Simulation summary

1. Co1 Sb1 Se1 (#198): r2SCAN pressure coefficient of the band gap dE_g/dP 2.5 meV/GPa, theoretical hydrostatic deformation potential of the gap (dE_g/dlnV) -0.28 eV, theoretical slope of the minimum direct gap vs. ln(V/V_0) -0.10 eV, incompressibility K 110 GPa
2. Mn5 O12 Si3 (#88): r2SCAN+U pressure coefficient of the band gap dE_g/dP 4.1 meV/GPa, theoretical hydrostatic deformation potential of the gap (dE_g/dlnV) -0.64 eV, theoretical slope of the minimum direct gap vs. ln(V/V_0) -0.64 eV, log-log slope of magnetic moment versus volume 0.06, incompressibility K 156 GPa; vs experiment: Mn5 O12 Si3 (garnet, Ia-3d): bulk modulus = 151.6 GPa (single crystal, K0' = 6.4, high-pressure X-ray diffraction)
3. In1 Mg1 S4 Y1 (#74): r2SCAN pressure coefficient of the band gap dE_g/dP 15.0 meV/GPa, theoretical hydrostatic deformation potential of the gap (dE_g/dlnV) -1.06 eV, theoretical slope of the minimum direct gap vs. ln(V/V_0) -1.06 eV, incompressibility K 70.7 GPa
4. Mn1 O12 Sr4 Ti3 (#229): r2SCAN+U pressure coefficient of the band gap dE_g/dP 38.3 meV/GPa, theoretical hydrostatic deformation potential of the gap (dE_g/dlnV) -7.22 eV, log-log slope of magnetic moment versus volume 0.48, incompressibility K 189 GPa
5. O5 S1 Zn2 (#12): r2SCAN pressure coefficient of the band gap dE_g/dP 6.4 meV/GPa, theoretical hydrostatic deformation potential of the gap (dE_g/dlnV) -0.32 eV, theoretical slope of the minimum direct gap vs. ln(V/V_0) -1.42 eV, incompressibility K 49.2 GPa
6. C₇H₃N₂NaO₆ (#152): r2SCAN+rVV10 pressure coefficient of the band gap dE_g/dP -30.1 meV/GPa, theoretical hydrostatic deformation potential of the gap (dE_g/dlnV) 0.71 eV, theoretical slope of the minimum direct gap vs. ln(V/V_0) 0.57 eV, incompressibility K 23.7 GPa
7. O5 Sc2 Si1 (#141): r2SCAN pressure coefficient of the band gap dE_g/dP 13.2 meV/GPa, theoretical hydrostatic deformation potential of the gap (dE_g/dlnV) -2.30 eV, theoretical slope of the minimum direct gap vs. ln(V/V_0) -2.60 eV, incompressibility K 174 GPa
8. F1 Lu1 O3 Se1 (#14): r2SCAN pressure coefficient of the band gap dE_g/dP -6.5 meV/GPa, theoretical hydrostatic deformation potential of the gap (dE_g/dlnV) 0.46 eV, theoretical slope of the minimum direct gap vs. ln(V/V_0) 0.70 eV, incompressibility K 70.5 GPa
9. C₆H₁₄O₆ (#4): r2SCAN+rVV10 pressure coefficient of the band gap dE_g/dP 119 meV/GPa, theoretical hydrostatic deformation potential of the gap (dE_g/dlnV) -2.68 eV, theoretical slope of the minimum direct gap vs. ln(V/V_0) -3.60 eV, incompressibility K 22.5 GPa
10. Fe5 K17 O16 (#8): r2SCAN+U pressure coefficient of the band gap dE_g/dP 76.1 meV/GPa, theoretical hydrostatic deformation potential of the gap (dE_g/dlnV) -3.52 eV, theoretical slope of the minimum direct gap vs. ln(V/V_0) -3.39 eV, log-log slope of magnetic moment versus volume 0.06, incompressibility K 46.3 GPa
11. Ba3 Sb3 Sc1 (#14): r2SCAN+rVV10 pressure coefficient of the band gap dE_g/dP -36.6 meV/GPa, theoretical hydrostatic deformation potential of the gap (dE_g/dlnV) 1.12 eV, theoretical slope of the minimum direct gap vs. ln(V/V_0) 1.03 eV, incompressibility K 30.6 GPa
12. ZnFeSn2O6 (P1): r2SCAN+U pressure coefficient of the band gap dE_g/dP 7.6 meV/GPa, theoretical hydrostatic deformation potential of the gap (dE_g/dlnV) -1.15 eV, log-log slope of magnetic moment versus volume 0.00, incompressibility K 152 GPa
13. Br1 Cl3 Pd1 Tl2 (#38): r2SCAN+rVV10 pressure coefficient of the band gap dE_g/dP -233 meV/GPa, theoretical hydrostatic deformation potential of the gap (dE_g/dlnV) 4.49 eV, theoretical slope of the minimum direct gap vs. ln(V/V_0) 2.14 eV, incompressibility K 19.3 GPa
14. C₈H₈K₂O₈Zn (#15): r2SCAN+rVV10 pressure coefficient of the band gap dE_g/dP 17.3 meV/GPa, theoretical hydrostatic deformation potential of the gap (dE_g/dlnV) -0.43 eV, theoretical slope of the minimum direct gap vs. ln(V/V_0) -0.36 eV, incompressibility K 24.8 GPa
15. Sr-åkermanite (Sr₂MgSi₂O₇): r2SCAN pressure coefficient of the band gap dE_g/dP 53.3 meV/GPa, theoretical hydrostatic deformation potential of the gap (dE_g/dlnV) -5.04 eV, theoretical slope of the minimum direct gap vs. ln(V/V_0) -5.06 eV, incompressibility K 94.5 GPa; vs experiment: bulk modulus = 107 GPa (high-pressure synchrotron X-ray diffraction)
16. Al1 Cu2 Fe1 O7 Sr2 (#46): r2SCAN+U pressure coefficient of the band gap dE_g/dP 10.6 meV/GPa, theoretical hydrostatic deformation potential of the gap (dE_g/dlnV) -1.28 eV, theoretical slope of the minimum direct gap vs. ln(V/V_0) -1.24 eV, log-log slope of magnetic moment versus volume 0.08, incompressibility K 121 GPa